DFT results

Q: What does PBE+D3(BJ) give for PtSe2 in P-3m1, trigonal (on the lattice of PtS2) (remark: without LO-TO splitting)?
A: The highest Γ-point phonon frequency is 243 cm^-1.

Task: estimate the SevenNet-0 (machine-learned potential) result for In5BN6 in P3m1, trigonal (remark: without LO-TO splitting).
Answer: highest Γ-point phonon frequency 1143 cm^-1

Task: estimate the SevenNet-0 (machine-learned potential) result for half-Heusler MgCuBi (remark: without LO-TO splitting).
Answer: highest Γ-point phonon frequency 164 cm^-1

Q: What does PBE give for InGa3As2Sb2 in P3m1, trigonal (+1.6% biaxial strain in the (0001) plane) (remark: without LO-TO splitting)?
A: The highest Γ-point phonon frequency is 231 cm^-1.

Q: What does PBE give for ordered Si0.5Ge0.5 in P3m1, trigonal (+0.8% biaxial strain in the (0001) plane) (remark: without LO-TO splitting)?
A: The highest Γ-point phonon frequency is 460 cm^-1.
In the lab, Si0.5Ge0.5 (diamond-type random alloy, Fd-3m) shows a highest zone-centre phonon of 490 cm⁻¹ (film, 300 K, Raman scattering).

Q: What does MACE-MPA-0 (machine-learned potential) give for Nb2TiMoS8 in Cm (remark: without LO-TO splitting)?
A: The highest Γ-point phonon frequency is 426 cm^-1.

Task: estimate the LDA result for C in R-3m, rhombohedral (+1% uniaxial strain along [11-20]) (remark: without LO-TO splitting).
Answer: highest Γ-point phonon frequency 1623 cm^-1
In the lab, unstrained C (diamond, Fd-3m) shows a highest zone-centre phonon of 1332 cm⁻¹ (single crystal, T2g, Raman).

Task: estimate the PBE result for AlPO4 in I-4, tetragonal (remark: without LO-TO splitting).
Answer: highest Γ-point phonon frequency 1090 cm^-1

Task: estimate the rigid-ion Morse (force field) result for ZrGeO4 in I-4m2, tetragonal (remark: doubtful: it relaxed to a cell whose proportions differ from the given one's by over 8%; without LO-TO splitting).
Answer: highest Γ-point phonon frequency 981 cm^-1
In experiments on ZrGeO4 (I41/a), the highest zone-centre phonon is 802 cm⁻¹ (powder, Raman spectroscopy).

Task: estimate the PET-MAD-S 1.6 (machine-learned potential) result for Pb2SnCd2Se5 in R3m (remark: without LO-TO splitting).
Answer: highest Γ-point phonon frequency 171 cm^-1

Q: What does RPBE give for ordered Sn0.5Ge0.25Si0.25 in P3m1, trigonal (remark: without LO-TO splitting)?
A: The highest Γ-point phonon frequency is 320 cm^-1.

Q: What does LDA give for B2 AgF (+2% biaxial strain in the (001) plane) (remark: without LO-TO splitting)?
A: The highest Γ-point phonon frequency is 173 cm^-1.
In experiments on unstrained AgF (NaCl structure, Fm-3m), the zone-centre TO phonon is 5.1 THz.

Q: What does PBE give for cuprite Cu2O (+2.4% biaxial strain in the (111) plane, other dimensions held) (remark: without LO-TO splitting)?
A: The highest Γ-point phonon frequency is 562 cm^-1.
Experiment gives unstrained Cu2O (Pn-3m) a highest zone-centre phonon of 79 meV, or 637 cm⁻¹ (Γ4- (Γ15-) mode).

Task: estimate the PBE result for ordered Hf0.5Ti0.5N in P4/mmm, tetragonal (remark: without LO-TO splitting).
Answer: highest Γ-point phonon frequency 540 cm^-1

Q: What does MACE-MPA-0 (machine-learned potential) give for LuSc3AlN5 in R3m, rhombohedral (remark: without LO-TO splitting)?
A: The highest Γ-point phonon frequency is 670 cm^-1.

Task: estimate the PET-OMAD-S (machine-learned potential) result for TiB12C2 in R-3m, rhombohedral (remark: without LO-TO splitting).
Answer: highest Γ-point phonon frequency 1083 cm^-1

Q: What does PBEsol give for Ba2ZrTiO6 in P4/mmm, tetragonal (+1% biaxial strain in the (100) plane, other dimensions held) (remark: without LO-TO splitting)?
A: The highest Γ-point phonon frequency is 660 cm^-1.

Task: estimate the PET-MAD-S 1.6 (machine-learned potential) result for anatase TiO2 in I41/amd, tetragonal (+2.4% uniaxial strain along [001], other dimensions held) (remark: without LO-TO splitting).
Answer: highest Γ-point phonon frequency 598 cm^-1
Experimentally, unstrained TiO2 (anatase, I41/amd) has a highest zone-centre phonon of 639 cm⁻¹ (powder, Raman).

Task: estimate the PBE result for Ag2TaNbO6 in P4/mmm (remark: without LO-TO splitting).
Answer: highest Γ-point phonon frequency 867 cm^-1

Task: estimate the MACE-MPA-0 (machine-learned potential) result for YbSi in Cmcm, orthorhombic (+1.6% uniaxial strain along [100]) (remark: without LO-TO splitting).
Answer: highest Γ-point phonon frequency 360 cm^-1

Q: What does PBEsol give for LiRuPb2 in Fm-3m (remark: without LO-TO splitting)?
A: The highest Γ-point phonon frequency is 266 cm^-1.

Task: estimate the SevenNet-0 (machine-learned potential) result for Zn5HgSe6 in P3m1, trigonal (remark: without LO-TO splitting).
Answer: highest Γ-point phonon frequency 207 cm^-1

Task: estimate the rev-vdW-DF2 result for SnSiO4 in Cmmm (remark: without LO-TO splitting).
Answer: highest Γ-point phonon frequency 798 cm^-1

Task: estimate the PBE+D3(BJ) result for TiF4 in I4/mmm (remark: doubtful; without LO-TO splitting).
Answer: highest Γ-point phonon frequency 678 cm^-1